How well do first-principles methods describe ε-HfH2 (I4/mmm)?

Lattice constant c
- calculated, PBEsol: 4.228 Å
- calculated, PBE: 4.299 Å
- calculated, r2SCAN: 4.298 Å
- measured: 4.384 Å (tetragonal, 298 K)
- measured: 4.361 Å (diffraction)
- measured: 4.395 Å (diffraction)

Density
- calculated, PBE: 11.43 g/cm³
- calculated, PBEsol: 11.79 g/cm³
- calculated, r2SCAN: 11.6 g/cm³
- calculated, rev-vdW-DF2: 11.58 g/cm³
- measured: 11.37 g/cm³ (tetragonal, 298 K)